First-principles data

At the TASK level, K3B6O10Cl [R3m] (on the r2SCAN structure) shows a theoretical least direct gap of 8.61 eV.
Measurements on LaIr2 (Fd-3m) find a volume of 18.92 Å³/atom (diffraction). At the PBEsol level, C15 LaIr2 shows a volume of 18.6 Å³ per atom.